DFT results

1. Fe3Co3Pd2 (P4mm), at 9 GPa: DFT-PBEsol lattice parameter a 2.738 angstrom, c lattice constant 12.23 angstrom, density 10.09 g/cm3, average nearest-neighbor distance ⟨d$_{NN}$⟩ 2.419 angstrom, shortest bond length from Fe to its first coordination sphere 2.339 angstrom, longest Fe bond length in the first coordination shell 2.815 angstrom
2. trigonal Mo$_2$Se$_8$TaV (P3m1), -0.75% uniaxial strain along [11-20]: r2SCAN+rVV10 lattice parameter a 3.356 angstrom, c lattice constant 26.04 angstrom, density 6.937 g/cm3, average nearest-neighbor distance ⟨d$_{NN}$⟩ 2.536 angstrom, shortest bond length from Mo to its first coordination sphere 2.536 angstrom, longest Mo bond length in the first coordination shell 2.544 angstrom
3. TaW4MoAs6 (P3m1): DFT-r2SCAN lattice parameter a 3.054 angstrom, c lattice constant 26.30 angstrom, density 11.43 g/cm3, average nearest-neighbor distance ⟨d$_{NN}$⟩ 2.523 angstrom, shortest bond length from W to its first coordination sphere 2.513 angstrom, longest W bond length in the first coordination shell 2.550 angstrom
4. β-CeOPZn: DFT-PBEsol lattice parameter a 3.931 angstrom, c lattice constant 30.45 angstrom, density 6.174 g/cm3, average nearest-neighbor distance ⟨d$_{NN}$⟩ 2.353 angstrom, shortest bond length from P to its first coordination sphere 2.382 angstrom, longest P bond length in the first coordination shell 2.511 angstrom; vs experiment: a = 4.012, c = 31.21 Å
5. La4Y2Ge3Se3 (C2/m): DFT-r2SCAN lattice parameter a 7.483 angstrom, unit-cell edge length b 12.93 angstrom, c lattice constant 7.511 angstrom, density 5.768 g/cm3, average nearest-neighbor distance ⟨d$_{NN}$⟩ 2.996 angstrom, angle β between the conventional lattice vectors a and c 109.7 deg
6. trigonal CoIrRu$_4$ (P3m1), -1.6% uniaxial strain along [11-20]: DFT-PBEsol lattice parameter a 2.677 angstrom, c lattice constant 12.60 angstrom, density 14.06 g/cm3, average nearest-neighbor distance ⟨d$_{NN}$⟩ 2.575 angstrom, shortest bond length from Co to its first coordination sphere 2.520 angstrom, longest Co bond length in the first coordination shell 2.677 angstrom
7. cubic LuMn$_6$Se$_8$ (Fm$\bar{3}$m): DFT-PBEsol (remark: not the ground state) lattice parameter a 11.89 angstrom, density 4.489 g/cm3, average nearest-neighbor distance ⟨d$_{NN}$⟩ 2.511 angstrom, shortest bond length from Se to its first coordination sphere 2.482 angstrom, longest Se bond length in the first coordination shell 2.482 angstrom
8. lapieite (CuNiS$_3$Sb), -1% biaxial strain in the (001) plane: DFT-r2SCAN lattice parameter a 4.851 angstrom, unit-cell edge length b 7.362 angstrom, c lattice constant 12.43 angstrom, density 5.092 g/cm3, average nearest-neighbor distance ⟨d$_{NN}$⟩ 2.272 angstrom, shortest bond length from Cu to its first coordination sphere 2.254 angstrom; vs experiment: CuNiS3Sb (P212121): a = 4.9, b = 7.422, c = 12.508 Å (X-ray diffraction, on the paper's own axes); unstrained CuNiS3Sb (lapieite, P212121): density = 4.97 g/cm³
9. MoO$_3$-II (P2$_1$/m), -1% biaxial strain in the (001) plane: r2SCAN+rVV10 lattice parameter a 3.863 angstrom, unit-cell edge length b 3.649 angstrom, c lattice constant 7.132 angstrom, density 4.887 g/cm3, average nearest-neighbor distance ⟨d$_{NN}$⟩ 1.757 angstrom, shortest bond length from Mo to its first coordination sphere 1.674 angstrom; vs experiment: MoO3 (P21/m): a = 3.954, b = 3.687, c = 7.095 Å (on the paper's own axes); unstrained MoO3 (molybdite, orthorhombic, Pnma): density = 4.692 g/cm³ (294 K)
10. monoclinic CaNb$_2$O$_6$ (C2/m): DFT-r2SCAN lattice parameter a 9.999 angstrom, unit-cell edge length b 3.816 angstrom, c lattice constant 7.241 angstrom, density 4.299 g/cm3, average nearest-neighbor distance ⟨d$_{NN}$⟩ 1.915 angstrom, angle β between the conventional lattice vectors a and c 115.9 deg; vs experiment: CaNb2O6 (orthorhombic, Pbcn): density = 4.78 g/cm³ (single crystal, X-ray density, X-ray diffraction)
11. WMo3 (P2/m): DFT-r2SCAN lattice parameter a 2.741 angstrom, unit-cell edge length b 4.461 angstrom, c lattice constant 5.237 angstrom, density 12.42 g/cm3, average nearest-neighbor distance ⟨d$_{NN}$⟩ 2.731 angstrom, angle β between the conventional lattice vectors a and c 100.1 deg
12. tetragonal Mn$_4$Ti$_5$W (P4/mmm): DFT-r2SCAN lattice parameter a 2.971 angstrom, c lattice constant 15.40 angstrom, density 7.853 g/cm3, average nearest-neighbor distance ⟨d$_{NN}$⟩ 2.567 angstrom, shortest bond length from Ti to its first coordination sphere 2.515 angstrom, longest Ti bond length in the first coordination shell 2.971 angstrom
13. CsRb3Pt2Sb4 (Amm2): DFT-r2SCAN lattice parameter a 6.831 angstrom, unit-cell edge length b 7.458 angstrom, c lattice constant 14.56 angstrom, density 5.669 g/cm3, average nearest-neighbor distance ⟨d$_{NN}$⟩ 3.028 angstrom
14. triclinic C$_{20}$H$_{17}$ClN$_2$O$_4$ (P1), at 1.5 GPa: rVV10 lattice parameter a 5.242 angstrom, unit-cell edge length b 8.893 angstrom, c lattice constant 9.151 angstrom, density 1.625 g/cm3, average nearest-neighbor distance ⟨d$_{NN}$⟩ 1.170 angstrom, shortest bond length from O to its first coordination sphere 1.467 angstrom; vs experiment: C20H17ClN2O4 (P1): a = 5.711, b = 9.011, c = 9.451 Å (single crystal, 296 K, single-crystal X-ray diffraction, on the paper's own axes)
15. γ-La, at 2 GPa: DFT-r2SCAN lattice parameter a 4.147 angstrom, density 6.470 g/cm3, average nearest-neighbor distance ⟨d$_{NN}$⟩ 3.591 angstrom; vs experiment: La (bcc, Im-3m) at ambient pressure: density = 5.97 g/cm³; La (γ (bcc), Im-3m) at ambient pressure: a = 4.26 Å (above 865 °C)
16. triclinic C$_4$H$_5$BrN$_2$O (P$\bar{1}$), at 3 GPa: r2SCAN+D3(BJ) lattice parameter a 6.208 angstrom, unit-cell edge length b 6.704 angstrom, c lattice constant 6.679 angstrom, density 2.431 g/cm3, average nearest-neighbor distance ⟨d$_{NN}$⟩ 1.224 angstrom, shortest bond length from H to its first coordination sphere 1.006 angstrom